According to rev-vdW-DF2, BeSb2Sn(110) (space group I-42d) (slab thickness = 10.7 Å) has a theoretical band gap of 0.00 eV. At the HSE level, C6Nb5Ti(010) (space group C2/m) (slab thickness = 4.7 Å) shows a theoretical band gap of 0.00 eV. At the HISS level, the (010) surface of Lu2Si2O7 (space group P21/c) (5.3 Å film) shows a theoretical band gap of 5.94 eV. Experiment gives bulk Lu2Si2O7 (C2/m) an optical gap of 7.15 eV (10 K, exciton peak in synchrotron VUV luminescence excitation). According to sX-LDA, Al2Te3(010) (space group Cc) (slab thickness = 19.0 Å) has a theoretical band gap of 1.42 eV. Experiment gives bulk Al2Te3 (phase not stated) a band gap of 2.5 eV. At the r2SCAN+SOC level, LiPd2Pt (space group Cmmm) shows a theoretical band gap of 0.00 eV. At the LDA level, the (11-20) surface of K2SiH6 (space group P-3m1) (7.9 Å film) shows a theoretical band gap of 1.15 eV. At the HISS level, a (11-20)-cut slab of ordered Mg0.5Hg0.5I (ca. 8 Å thick, in the ordered crystal's own setting, outermost I sites occupied by Br) shows a theoretical band gap of 2.52 eV. According to GGA-PBEsol, SrMgHfZrSb4 (space group P-1) has a theoretical band gap of 0.00 eV. At the HSE level, PtRh(101) (space group P4/nmm) (slab thickness = 10.2 Å) shows a theoretical band gap of 0.00 eV. At the HSE level, AlMgPt2(100) (space group I4/mmm) (slab thickness = 6.1 Å) shows a theoretical band gap of 0.00 eV. According to GGA-PBEsol, PtV2(001) (space group Fmmm) (slab thickness = 5.9 Å) has a theoretical band gap of 0.00 eV. At the HSE level, Al2GaSb3(010) (space group Cc) (slab thickness = 6.5 Å) shows a theoretical band gap of 0.57 eV.